With r2SCAN+D3(BJ), we obtain for Sn3HfS8 (P-4m2) (external pressure of 3 GPa) a volume per atom of 21 Å³/atom.
With SevenNet-0 (machine-learned potential), we obtain for Ga2InN3 (Cm) a volume per atom of 13 Å³/atom.
Calculations on ordered Ba0.5Sr0.5Sn0.75Si1.25 (Cm) with MACE-MPA-0 (machine-learned potential) yield a volume per atom of 28 Å³/atom.
Calculations on Co3CdN (Pm-3m) with revPBE yield a volume per atom of 12 Å³/atom. When it is measured, the volume is 11.34 Å³/atom (diffraction).
With PET-OMat-S (machine-learned potential), we obtain for Ti3O5 (C2/m) (+0.5% biaxial strain in the (100) plane) a volume per atom of 11 Å³/atom. Experiment gives unstrained Ti3O5 (C2/m) a volume of 10.93 Å³/atom (diffraction).
With DFT (PBE), we obtain for HfGeN2 (C2/m) a volume per atom of 13 Å³/atom.
Calculations on Ta2InLuO8 (P2) with PET-OMat-S+D3(BJ) (machine-learned potential) yield a volume per atom of 12 Å³/atom.
With PET-OMAD-S (machine-learned potential), we obtain for ordered Sn0.5Ge0.5 (Imm2) (+2.4% axial strain in the [010] direction) a volume per atom of 29 Å³/atom.
Calculations on Ag2PtCeMg4 (R-3m) (-0.5% axial strain in the [11-20] direction) with DFT (PBEsol) yield a volume per atom of 20 Å³/atom.
Calculations on MoNb (R-3m) with DFT-LDA yield a volume per atom of 16 Å³/atom.
Calculations on Ba3Eu3C2Bi2 (P63/mmc) with PBE+U yield a volume per atom of 32 Å³/atom.
With GFN1-xTB (tight binding), we obtain for AlGaInP3 (Imm2) ((001) biaxial strain, ε = +1%) a volume per atom of 23 Å³/atom.
With DFT (PBEsol), we obtain for AuGaSTe (Aem2) a volume per atom of 25 Å³/atom.
Calculations on B4 magnesium sulphide with PET-OMat-S (machine-learned potential) yield a volume per atom of 23 Å³/atom. Measurements on MgS (Fm-3m) find a volume of 17.61 Å³/atom (diffraction).
With DFT-LDA, we obtain for Pt6Ge2Si (P-62m) (+2% axial strain in the [1-100] direction) a volume per atom of 15 Å³/atom.
With MACE-MPA-0 (machine-learned potential), we obtain for Ti2Co (Fm-3m) a volume per atom of 16 Å³/atom. Experiment gives Ti2Co (Fd-3m) a volume of 12.70 Å³/atom (diffraction).